At the DFT-PBEsol level, Zn13Fe2S6Se9 [P1] (close pair) shows a computed E_gap (HOMO-LUMO) of 0.071 eV. At the r2SCAN+D3(BJ) level, a Sb dopant on a Se site (SbSe) (site 1 of 4) in hafnium tin selenide (HfSn3Se8) [P-1] (1 in 16) shows a computed E_gap (HOMO-LUMO) of 0.000 eV. According to DFT-HSE06, a Pb dopant on a Ga site (PbGa) (site 4 of 4) in ordered In0.125Ga0.5Al0.375Sb [R3m] (1 in 16) has a computed E_gap (HOMO-LUMO) of 0.000 eV. At the HSEsol level, a Ge dopant on a Se site (GeSe) in β-gallium(II) selenide [P6_3/mmc] (1 in 16) shows a computed E_gap (HOMO-LUMO) of 0.726 eV. According to DFT-HSE06, In5Ga2P3Sb4 [Cm] has a computed E_gap (HOMO-LUMO) of 0.086 eV. At the DFT-HSE06 level, a neutral W vacancy (next to 2 Se and 4 Te) in WMoSeTe3 [Pmm2] (24-atom cell) shows a computed E_gap (HOMO-LUMO) of 0.000 eV. According to r2SCAN+rVV10, ordered Sn0.1875Ge0.1875Si0.625 [Cm] has a computed E_gap (HOMO-LUMO) of 0.158 eV. According to DFT-HSE06, a Cu dopant on a W site (CuW) in hexagonal tungsten(VI) oxide [P6/mmm] (16.7% Cu) (remark: doubtful: a missing or small moment may come from starting with too little spin, or none) has a computed E_gap (HOMO-LUMO) of 0.000 eV. According to HISS, a neutral Ga vacancy (site 1 of 3) in Ga5Al2As7 [Imm2] (28-atom cell) has a computed E_gap (HOMO-LUMO) of 0.000 eV. At the vdW-DF2 level, neutral Li at an interstitial site (Li_i) in calcium copper rhodium oxide (Ca3CuRhO6) [C2/c] (44-atom cell) shows a computed E_gap (HOMO-LUMO) of 0.000 eV. According to DFT-PBEsol, an Al dopant on a Ge site (AlGe) (site 1 of 5) in ordered Sn0.375Ge0.3125Si0.3125 [P3m1] (1 in 15) has a computed E_gap (HOMO-LUMO) of 0.000 eV. According to DFT-HSE06, VMoO5 (vanadyl molybdate) [P4/n] has a computed E_gap (HOMO-LUMO) of 2.463 eV and a maximum site-projected spin moment of 0.767 μB. Experimentally, it has an ordered moment of 0.41 μB (for V, 2 K, neutron powder diffraction).